Y6MoO12 [R-3], +3% uniaxial strain along [11-20] / r²SCAN+D3(BJ) / mean high-frequency relative permittivity: 4.452 / static refractive index n(0) averaged over directions: 2.110
NaK$_3$Cs$_2$H$_4$F$_2$ [C2, no. 5], +1.5% (001) biaxial strain, out-of-plane dimension fixed / r2SCAN meta-GGA / calculated bandgap: 3.51 eV
In$_2$Se [P$\bar{3}$m1, no. 164], -1.5% (11$\bar{2}$0) biaxial strain, out-of-plane dimension fixed / DFT-LDA / density of states within about 0.2 eV of the Fermi energy: 0.300 states/eV per atom / Fermi-surface average of v$_F$: 9.129 10⁵ m/s / strain energy: 3.845 meV per atom / mean in-plane stress (negative in compression): -1.743 GPa
γ-Si3N4 [Fd-3m], +4.5% uniaxial strain along [111] / DFT (PBEsol) / wavenumber of the lowest-lying optical phonon at the Brillouin zone centre (negative if imaginary): 288.5 cm⁻¹ / lattice thermal conductivity (κ$_{xx}$ + κ$_{yy}$ + κ$_{zz}$)/3 at 300 K: 74.75 W/(m K) / phonon thermal conductivity κ$_{ph}$ in the plane normal to c at 300 K: 77.81 W/(m K) / c-axis κ$_{lat}$ at 300 K: 68.63 W/(m K) / isotopically pure lattice thermal conductivity κ$_{pure}$ at 300 K, averaged over x, y and z: 76.30 W/(m K); vs experiment: unstrained Si3N4 (P63/m): thermal conductivity = 20 W/(m K) (ceramic, 298 K, hot-pressed 1900 °C, 4 wt% Y2O3 additive), thermal conductivity = 69 W/(m K) (in the basal plane, 300 K); unstrained Si3N4 (β, P63/m): thermal conductivity = 180 W/(m K) (along c, from thermal diffusivity)
CrMo$_2$VO$_6$ [R3, no. 146], at p = 6 GPa / PBEsol+DMFT / calculated bandgap: 0.00 eV
ZnY$_2$Ge$_3$ [P$\bar{6}$m2, no. 187] / DFT (PBEsol) / volume: 19.9 Å³ per atom
InAl3P2Sb2 [Cm] / HSE06 hybrid DFT / volume: 25.8 Å³ per atom
Y$_4$P$_3$Se [I4/mmm, no. 139] / SevenNet-0 (machine-learned potential) / wavenumber of the lowest-lying optical phonon at the Brillouin zone centre (negative if imaginary): 93.05 cm⁻¹
AgPd$_2$Mg [C2/m, no. 12] / r2SCAN meta-GGA / calculated bandgap: 0.00 eV
Ir$_5$Mo [Cmmm, no. 65], at p = 8 GPa / GAM / volume: 14.1 Å³ per atom
B19 RhMo [Pmma, no. 51], sheared by +1.5% between the [100] and [001] axes / MS-PBEl / density of states within about 0.2 eV of the Fermi energy: 0.745 states/eV per atom / Fermi-surface average of v$_F$: 5.205 10⁵ m/s / strain energy: 1.332 meV per atom / τ: 1.985 GPa
LiIr$_3$ [P4/mmm, no. 123], cell parameters taken from Ir$_3$Zn / v2-sregTM (remark: doubtful) / density of states within about 0.2 eV of the Fermi energy: 0.702 states/eV per atom
Ba$_2$Sb$_2$O$_7$ [C2/m, no. 12] / DFT (PBEsol) / electron effective mass m*: 0.54 m₀
NbTaAg$_6$S$_8$ [P$\bar{4}$m2, no. 115] / r2SCAN meta-GGA / length of lattice vector a: 8.582 angstrom / lattice parameter c: 6.068 angstrom / crystal density: 4.375 g/cm^3 / mean nearest-neighbour (NN) spacing: 2.410 angstrom / average nearest-neighbor distance around Ag (CN = 4): 2.545 angstrom
K$_4$H$_3$F [I4/mmm, no. 139], at p = 6 GPa / HISS / calculated smallest direct gap: 5.395 eV
Cs3NaAu4 [Pm-3m] / r2SCAN meta-GGA / volume: 43.8 Å³ per atom
CdSb$_2$ [I4$_1$22, no. 98], (110)-plane biaxial strain: -0.75% / DFT-LDA / density of states within about 0.2 eV of the Fermi energy: 0.115 states/eV per atom / strain energy: 0.855 meV per atom / mean in-plane stress (negative in compression): -0.670 GPa
Ti$_2$Ge$_5$C$_7$ [R3m, no. 160], (0001)-plane biaxial strain: +1.2% / HSE06 hybrid DFT / calculated bandgap: 1.58 eV
Ta$_2$N [P$\bar{3}$1m, no. 162] / r2SCAN meta-GGA / wavenumber of the lowest-lying optical phonon at the Brillouin zone centre (negative if imaginary): 107.7 cm⁻¹
Nb$_3$LiO$_8$ [C2/c, no. 15] / DFT-LDA (remark: doubtful: it includes the strain energy of another functional's geometry) / ΔE$_f$: -3.04 eV per atom
PtTiS$_2$Se$_2$ [P3m1, no. 156] / TM / calculated smallest direct gap: 0.356 eV
Zr2HfC2N [P-3m1] / DFT (PBEsol) / B$_0$: 251 GPa
TiLi$_2$K$_2$Se$_4$ [C222, no. 21], cell parameters taken from K$_2$Li$_2$TiTe$_4$ / RS-DDH+SOC / calculated bandgap: 3.95 eV
ZrSiC$_2$ [P3m1, no. 156], (0001)-plane biaxial strain: -2.4% / GW (G0W0@r²SCAN) / calculated bandgap: 0.72 eV